When Fe5SiB2 (I4/mcm) is measured, the net moment is 1.13 μB/atom (at 5 K, from the magnetisation in 5 T, on a polycrystal). When tetragonal Fe<sub>5</sub>SiB<sub>2</sub> (I4/mcm) is calculated with revTPSS, the max. atomic moment is 2.09 μB, the saturation magnetisation μ_0M_s is 1.38 T, the absolute spin polarisation at the Fermi level is 34 % and the energy of the lowest non-ferromagnetic order relative to the ferromagnetic state is 24 meV per magnetic atom.
When trigonal BaFeTeO<sub>6</sub> (P312) is calculated with r²SCAN+U (remark: the magnetic order is undecided), the max. atomic moment is 3.41 μB, the saturation magnetisation μ_0M_s is 0.35 T and the energy of the lowest non-ferromagnetic order relative to the ferromagnetic state is 0.0 meV per magnetic atom.